Computed values

Mg<sub>2</sub>SrBaSi<sub>2</sub> (space group P4mm, tetragonal), -3.6% axial strain in the [100] direction | MACE-MPA-0 (machine-learned potential) | volume 26.9 Å3/atom
Ga<sub>2</sub>Zn<sub>2</sub>S<sub>2</sub>Se<sub>3</sub> (space group P-3m1, trigonal) | PET-MAD-S 1.6+D3(BJ) (machine-learned potential) (remark: without LO-TO splitting) | highest Γ-point phonon frequency 417 cm-1
BaGe3O4 (space group P-62c), on the lattice of BaSn3O4 | MACE-MPA-0 (machine-learned potential) | Voigt–Reuss–Hill shear modulus 13.01 GPa | VRH-averaged elastic modulus E 32.06 GPa | elastic tensor component C<sub>11</sub> 23.53 GPa | elastic tensor component C<sub>12</sub> 12.68 GPa | elastic tensor component C<sub>13</sub> 9.95 GPa | elastic tensor component C<sub>33</sub> 90.98 GPa
TaCa<sub>2</sub>O<sub>3</sub> (space group Immm, orthorhombic) | WC | calculated bandgap 0.00 eV
AlCr<sub>2</sub>TiC<sub>2</sub> (space group P6<sub>3</sub>/mmc, hexagonal) | GGA-PBEsol | bulk elastic modulus 185 GPa
Zn<sub>3</sub>Pt<sub>2</sub>Ce (space group P6/mmm, hexagonal), under biaxial strain of -3% in the (0001) plane, other dimensions fixed | r²SCAN (remark: doubtful) | strain energy per atom 29.72 meV atom⁻¹ | average in-plane normal stress (+ tensile, − compressive) -9.351 GPa
SrVFeP2 (space group I-4m2) | r²SCAN+SOC (remark: doubtful) | calculated bandgap 0.00 eV
Ti<sub>6</sub>Ge<sub>2</sub>Ta (space group P-62m, hexagonal) | PET-MAD-S 1.6 (machine-learned potential) | lowest ω<sub>opt</sub>(Γ) (< 0 if imaginary) 93.78 cm-1
GaSiGe2C3N (space group Pm) | AFQMC | energy of cohesion 5.470 eV/atom
C<sub>2</sub>N<sub>2</sub>Te<sub>2</sub> (space group P2<sub>1</sub>2<sub>1</sub>2<sub>1</sub>, orthorhombic), under 4 GPa | rev-vdW-DF2 | volume 19.5 Å3/atom
Tl<sub>2</sub>TeCl<sub>4</sub>I<sub>2</sub> (space group I4/m, tetragonal) | r²SCAN | volume 33.7 Å3/atom
2H-NiSrO<sub>3</sub>, under 6 GPa | evGW@r²SCAN | strong-absorption edge at α = 10 × 10⁴ cm⁻¹ 4.469 eV | reflectance at 589 nm 16.70 % | index of refraction at 589 nm 2.382 | extinction coefficient κ (λ = 589 nm) 0.000 | index of refraction at 193 nm 1.304 | extinction coefficient κ (λ = 193 nm) 1.635
PrNi5 (space group P6/mmm), +1.6% biaxial strain in the (0001) plane | GGA-PBEsol (remark: doubtful) | total magnetic moment per atom 0.05 Bohr magnetons per atom
Ti4C2PSe (space group P-6m2) | HSE | lowest ω<sub>opt</sub>(Γ) (< 0 if imaginary) 153.5 cm-1
Sn<sub>4</sub>Cd<sub>4</sub>PNAs<sub>6</sub> (space group P1, triclinic) | GGA-PBEsol | volume 25.7 Å3/atom
beta-CuCNS (space group R3m, rhombohedral), biaxial ε<sub>∥</sub> = -2%, (10-10) plane | GGA-PBEsol | volume 16.3 Å3/atom; vs measured: unstrained CuCNS (Pbca): volume 16.53 Å³/atom (diffraction)